Computed values

* AlScYN3 [P3m1, no. 156], biaxially strained by -3% in the (0001) plane: DFT (PBEsol) θD from the mean sound velocity 793.6 K
* AlScIn2N4 [R-3m]: DFT (PBEsol) θD from the mean sound velocity 620.8 K
* Cu3AgBr4 [Pm-3m]: GFN1-xTB (tight binding) θD from the mean sound velocity 205.7 K
* HfSiC2 [P-4m2, no. 115], biaxially strained by +2% in the (001) plane: DFT (PBEsol) θD from the mean sound velocity 356.9 K
* ordered Ta0.5Nb0.5N [Pmm2, no. 25]: DFT (PBEsol) θD from the mean sound velocity 680.4 K
* tetragonal perovskite lead titanate: DFT (PBEsol) θD from the mean sound velocity 326.1 K; vs lab value: Debye temperature = 337 K (polycrystal, calorimetric, specific heat)
* L12 ZnPt3: PET-OMAD-S (machine-learned potential) θD from the mean sound velocity 265.8 K
* InAlZnSe4 [I-4, no. 82]: PET-OMAD-S (machine-learned potential) θD from the mean sound velocity 234.1 K
* wurtzite indium nitride [P63mc, no. 186], biaxially strained by +3% in the (0001) plane: DFT (PBEsol) θD from the mean sound velocity 374.1 K; vs lab value: unstrained InN (P63mc): Debye temperature = 660 K (calorimetric, fit over narrow temperature range, heat capacity Debye fit)
* WSiC2 [P3m1, no. 156]: DFT (PBEsol) θD from the mean sound velocity 531.2 K
* ordered K0.75Li0.25F [Pm-3m, no. 221]: DFT (PBEsol) θD from the mean sound velocity 372.0 K
* Rb4BrF3 [Pm-3m]: DFT (PBEsol) θD from the mean sound velocity 188.9 K
* InGaBN3 [Imm2]: PET-OMat-S (machine-learned potential) θD from the mean sound velocity 517.1 K
* SnNb6Sb [Pm-3, no. 200]: PET-OMAD-S (machine-learned potential) θD from the mean sound velocity 346.0 K
* wolframite-type ScTaO4 [P2/c]: DFT (PBEsol) θD from the mean sound velocity 483.2 K
* Al2Ti [Cmcm, no. 63]: DFT (PBEsol) θD from the mean sound velocity 564.1 K
* Ge3C [P-4m2, no. 115]: DFT (PBE) θD from the mean sound velocity 428.9 K
* Nb2TiB6 [R-3m, no. 166]: DFT (PBEsol) θD from the mean sound velocity 990.3 K
* B2 AuLu: DFT (PBEsol) θD from the mean sound velocity 204.3 K
* AgLi3Br4 [Pm-3m, no. 221]: DFT (PBEsol) θD from the mean sound velocity 226.0 K
* ZrNbC2 [P-3m1]: DFT (PBEsol) θD from the mean sound velocity 638.9 K
* D022 TaNi3 [I4/mmm]: DFT (PBEsol) θD from the mean sound velocity 423.4 K
* RuVWTa [F-43m, no. 216]: r2SCAN meta-GGA θD from the mean sound velocity 374.9 K
* WAlN2 [P3m1]: DFT (PBEsol) θD from the mean sound velocity 507.3 K
* Si2GeSn [Pmm2]: DFT (PBEsol) θD from the mean sound velocity 368.0 K
* SnGaSrH [P3m1, no. 156]: DFT (PBEsol) θD from the mean sound velocity 296.7 K
* K3AgBr4 [Pm-3m]: PET-OMAD-S (machine-learned potential) θD from the mean sound velocity 161.1 K
* Ti2CN [P4/mmm, no. 123]: DFT-LDA θD from the mean sound velocity 1003 K
* Mo2AsSb [P-6m2]: DFT (PBEsol) θD from the mean sound velocity 410.9 K
* AlIn2N2As [I-4m2, no. 119]: DFT (PBEsol) θD from the mean sound velocity 290.4 K
* diplatinum silicide [I4/mmm, no. 139], under 5 GPa: DFT (PBEsol) θD from the mean sound velocity 295.9 K
* Li4HCl3 [Pm-3m, no. 221]: PET-OMAD-S (machine-learned potential) θD from the mean sound velocity 478.5 K